{"formula": "C5MoZr4", "sg": "No. 166", "xc": "DFT-PBEsol", "cell volume per atom [Å³ per atom]": 12}
{"formula": "Au5Hg8", "sg": "No. 217", "case": "(321) surface plane", "xc": "DFT-r2SCAN", "remark": "perhaps lowered by a distortion", "surface energy [J/m2]": 0.2}
{"formula": "GaN2Ti3", "sg": "No. 194", "case": "(0001) surface plane", "xc": "DFT-r2SCAN", "surface energy [J/m2]": 2.5}
{"formula": "MoNb2Ti", "sg": "No. 216", "xc": "DFT-r2SCAN", "shear modulus of elasticity [GPa]": 28, "Young's modulus [GPa]": 81}
{"formula": "Sn7Ge16WO48", "sg": "C2", "xc": "DFT-r2SCAN", "remark": "the magnetic order is undecided", "magnetic moment [μ_B/atom]": 0.0}
{"formula": "As2BaO6", "sg": "No. 15", "xc": "DFT-r2SCAN", "ΔHf [eV/atom]": -1.9}
{"formula": "HfMo5Ta4", "sg": "No. 166", "xc": "DFT-r2SCAN", "shear modulus of elasticity [GPa]": 55, "Young's modulus [GPa]": 153}
{"formula": "Au2GeHgS3Se", "sg": "No. 8", "xc": "DFT-HSE06", "magnetic moment [μ_B/atom]": 0.0}
{"formula": "Fe10Si2Y", "sg": "No. 71", "xc": "DFT-r2SCAN", "cell volume per atom [Å³ per atom]": 13}
{"formula": "CoNi2O8P2", "sg": "No. 4", "xc": "r2SCAN+U", "B0 [GPa]": 109}
{"formula": "Sb4Zr5", "sg": "No. 193", "xc": "r2SCAN+rVV10", "cell volume per atom [Å³ per atom]": 22}
{"formula": "Mg2SSe2Zn", "sg": "No. 36", "xc": "HSE06+D3", "cell volume per atom [Å³ per atom]": 23}
{"formula": "La3GaSi3", "sg": "Imm2", "xc": "DFT-r2SCAN", "ρ [g/cm3]": 5.52, "decomposition energy ΔEd (compound minus competing phases) [meV/atom]": 7, "cohesive energy [eV/atom]": 4.89, "density of states at the Fermi level [per eV per atom]": 0.46}
{"formula": "dicopper antimonide", "sg": "No. 129", "xc": "DFT-r2SCAN", "remark": "another defect is cheaper", "E_form of the lowest-energy stoichiometric antisite pair [eV]": 1.41}
{"formula": "spinel CdSe4Y2", "case": "start: r²SCAN", "xc": "G0W0 from r2SCAN", "lowest direct r2SCAN+G0W0 bandgap [eV]": 2.03, "direct QP gap minus fundamental QP gap (G_0W_0 from r2SCAN) [eV]": 0.00}
{"formula": "AlOZr6", "sg": "No. 148", "xc": "DFT-r2SCAN", "cell volume per atom [Å³ per atom]": 20}
{"formula": "B2Ni5", "sg": "No. 15", "case": "pH: 7", "xc": "a Pourbaix diagram (r2SCAN, with tabulated energies of ions and oxides)", "ΔG_pbx (pH 7, 0 V) [eV/atom]": 0.60, "dissolved plus gaseous atom fraction on an O- and H-free basis (pH = 7, E = 0 V) [%]": 29, "volume of O-bearing solid corrosion products normalized to the volume of material consumed (pH 7, 0 V)": 0.0}
{"formula": "Co4La3Si4", "sg": "No. 71", "case": "(103) surface plane", "xc": "DFT-r2SCAN", "surface energy [J/m2]": 1.2}
{"formula": "MnSi16Ti15", "sg": "No. 8", "xc": "DFT-r2SCAN", "ΔHf [eV/atom]": -0.7}
{"formula": "ordered Zr0.2Ti0.8Be", "sg": "No. 123", "xc": "r2SCAN+rVV10", "ρ [g/cm3]": 4.15, "decomposition energy ΔEd (compound minus competing phases) [meV/atom]": 43, "cohesive energy [eV/atom]": 4.65, "density of states at the Fermi level [per eV per atom]": 0.21}
{"formula": "Ca7CdCe8H48Re8", "sg": "No. 216", "xc": "r2SCAN+U", "remark": "the magnetic order is undecided", "magnetic moment [μ_B/atom]": 0.1}
{"formula": "alpha-dysprosium", "experiment": "saturation moment per atom 10 μB", "xc": "DFT-r2SCAN", "remark": "4f moments left out; the magnetic order is undecided", "magnetic moment [μ_B/atom]": 0.6}
{"formula": "orthorhombic zinc germanium dinitride", "sg": "No. 33", "experiment": "band gap 3.3 eV (orthorhombic)", "xc": "DFT-HSE06", "theoretical energy band gap [eV]": 3.3}
{"formula": "CaP4Sr2", "sg": "No. 43", "xc": "DFT-r2SCAN", "ΔHf [eV/atom]": -1.1}
{"formula": "15R-zinc monosulfide", "sg": "No. 160", "case": "(11-20) surface plane", "experiment": "ZnS (phase not stated): ionisation energy 7.5 eV", "xc": "DFT-r2SCAN", "valence band maximum below the vacuum level [eV]": 6.4}
{"formula": "GaMnSi", "sg": "No. 139", "xc": "DFT-r2SCAN", "B0 [GPa]": 153}
{"formula": "GeO6TeZn", "sg": "No. 149", "case": "(0001) surface plane", "xc": "DFT-r2SCAN", "remark": "may be polar", "surface energy [J/m2]": 1.8}
{"formula": "Lu6O12W", "sg": "No. 148", "xc": "a search for hops corrected in HSE06 (with a learned potential, which alone relaxed some or all structures)", "remark": "here with no correction for the supercell's size", "O vacancy migration barrier for 3D diffusion (HSE06) [eV]": 1.17}
{"formula": "Ni3S3Tl", "sg": "No. 176", "case": "(13-40) surface plane, no spin", "xc": "DFT-r2SCAN", "surface energy [J/m2]": 0.2}
{"formula": "Hf2Sn2C", "sg": "P-3m1", "xc": "DFT-r2SCAN", "cell volume per atom [Å³ per atom]": 21}
{"formula": "Mo2O6W", "sg": "No. 136", "xc": "DFT-HSE06", "theoretical smallest direct band-gap energy Eg,dir [eV]": 0.51}
{"formula": "GdLa2O3", "sg": "No. 164", "xc": "DFT-r2SCAN", "elongation of the equilibrium crystal shape": 1, "equilibrium morphology flatness": 1.02, "mean specific surface energy of the Wulff polyhedron [J/m2]": 0.95, "5 nm particle formation energy [eV/atom]": -2.920, "Wulff shape sphericity Ψ": 0.931}